With r2SCAN meta-GGA, we obtain for tetragonal Lu2AsPO8 (I-4m2) a mean atomic volume of 12.1 Å³/atom.
With HSE06 hybrid DFT, we obtain for tetragonal Ti2Pt (I4/mmm) (remark: without LO-TO splitting) a highest phonon wavenumber at q = 0 (without LO–TO splitting) of 346 1/cm.
With DFT (PBEsol), we obtain for rhombohedral MoPd3 (R-3m) (strained +4.5% in shear between [1-100] and [11-20]) a lowest zone-center optical phonon frequency (negative if imaginary) of 71.24 1/cm.
Calculations on monoclinic In2AlGaSSe3 (Cm) with DD-RSH-CAM yield a calculated bandgap energy of 2.28 eV.
Calculations on tetragonal Ba2SrCaCu (P4/mmm) (cell parameters taken from Ba2SrCaAg) with HSE06 hybrid DFT yield a calculated bandgap energy of 0.00 eV.
Calculations on rhombohedral AgCuF6 (R-3) (under biaxial strain of +2.4% in the (11-20) plane, other dimensions fixed) with DFT (PBEsol) yield a maximum local spin moment of 0.558 μ_B and a ⟨σ_∥⟩ (tension positive) of 1.986 GPa.
With r2SCAN+SOC, we obtain for NaGaSSe (I212121) a harmonic mean of the directional hole effective masses of 0.591 m_0.
Calculations on 9R-BaRuO3 (R-3m) (under uniaxial strain of -1.6% in the [0001] direction) with r2SCAN meta-GGA yield a calculated bandgap energy of 0.00 eV.
With DFT (PBEsol), we obtain for monoclinic Ga2AlInN2As2 (Pm) a bulk modulus B of 102 GPa.
With r2SCAN+rVV10, we obtain for trigonal Sn2TiS3Se3 (P3m1) (remark: without LO-TO splitting) a highest phonon wavenumber at q = 0 (without LO–TO splitting) of 346 1/cm.
Calculations on Mn5Ni (P-62m) with MEAM (force field) (remark: without LO-TO splitting) yield a highest phonon wavenumber at q = 0 (without LO–TO splitting) of 239 1/cm.
With HSE06 hybrid DFT, we obtain for Cd3Zn4Se7 (R3m) (+1% biaxial strain in the (0001) plane) a cell parameter a of 4.197 Å, a cell parameter along the c axis of 71.36 Å, a density of 5.269 g/cm³, a mean nearest-neighbour distance of 2.521 Å, a min. Cd–1NN distance of 2.620 Å and a maximum first-shell bond length around cadmium of 2.652 Å.
With r2SCAN meta-GGA, we obtain for BeCdHgSe3 (P3m1) a CBM effective mass of 0.09 m_0.
With HSE06 hybrid DFT, we obtain for tetragonal LaHg3Al (I4mm) (remark: without LO-TO splitting) a highest phonon wavenumber at q = 0 (without LO–TO splitting) of 299 1/cm.
Calculations on rhombohedral SrClBr (R-3m) with r2SCAN meta-GGA yield a lowest zone-center optical phonon frequency (negative if imaginary) of 60.61 1/cm.
With DSH, we obtain for triclinic GaAsSSe3 (P1) a calculated minimum direct energy gap of 2.692 eV.
With HSEsol, we obtain for rhombohedral Y3B2 (R-3m) (cell parameters taken from Y3C2) a D(E) averaged from about 0.2 eV below to about 0.2 eV above E_F of 0.854 states/eV per atom.
Calculations on ZnTe (F-43m) (+2.25% biaxial strain in the (111) plane) with DFT-LDA yield a total energy per atom referenced to zero strain of 9.310 meV atom⁻¹ and a ⟨σ_∥⟩ (tension positive) of 2.423 GPa.
With HSE12, we obtain for tetragonal Ag2CuAsS4 (I-4) a calculated minimum direct energy gap of 2.071 eV and a harmonic mean of the directional hole effective masses of 0.454 m_0.
Calculations on trigonal MgZrTeO6 (P312) ((11-20) plane strained biaxially by +3%) with PET-MAD-S 1.6+D3(BJ) (machine-learned potential) yield a mean atomic volume of 12.4 Å³/atom.
With B3PW91, we obtain for tetragonal CsLiWO4 (I-4) a calculated minimum direct energy gap of 6.721 eV.
Calculations on tetragonal TiMo7 (P4/mmm) ((001) plane strained biaxially by -3%) with WC yield a D(E) averaged from about 0.2 eV below to about 0.2 eV above E_F of 0.516 states/eV per atom.
With PET-OMat-S (machine-learned potential), we obtain for InN (F-43m) (at 7.5 GPa) (remark: without LO-TO splitting) a highest phonon wavenumber at q = 0 (without LO–TO splitting) of 473 1/cm. In the lab, InN (F-43m) shows a highest zone-centre phonon of 457 cm⁻¹ (film, Raman scattering).
With r2SCAN0+SOC, we obtain for Cd4S2SeTe (R3m) a calculated minimum direct energy gap of 1.349 eV.
Calculations on tetragonal CuAuSn (I4/mmm) (under uniaxial strain of +3% in the [110] direction) with r2SCAN+SOC yield a mean atomic volume of 18.2 Å³/atom.
Calculations on tetragonal TaPd2Al (P4/mmm) ((001) plane strained biaxially by +2%) with MS2 yield a D(E) averaged from about 0.2 eV below to about 0.2 eV above E_F of 0.626 states/eV per atom and a Fermi velocity averaged over the Fermi surface of 5.242 10⁵ m/s.
Calculations on orthorhombic Bi4Se3O4 (Amm2) ((010) plane strained biaxially by -1.2%) with r2SCAN meta-GGA yield a calculated bandgap energy of 0.91 eV.
With DFT (PBEsol), we obtain for PrScSi (I4/mmm) a density of 5.155 g/cm³, a mean nearest-neighbour distance of 2.924 Å, a cell parameter a of 4.193 Å, a cell parameter along the c axis of 15.68 Å and a Pr-site bond length averaged over the 5 nearest neighbours of 3.102 Å.
With TM, we obtain for tetragonal Na2InGaTe4 (I-42m) a calculated bandgap energy of 0.69 eV.
With PBEsol+DMFT, we obtain for orthorhombic K2VI3F (Immm) a calculated bandgap energy of 2.92 eV.
Calculations on cubic LaAu4Zn (F-43m) with r2SCAN meta-GGA yield a mean atomic volume of 20.5 Å³/atom.
Calculations on tetragonal Cs3RbTe2 (P-4m2) ((001) plane strained biaxially by +1.5%) with HSE06 hybrid DFT yield a lowest zone-center optical phonon frequency (negative if imaginary) of 34.81 1/cm.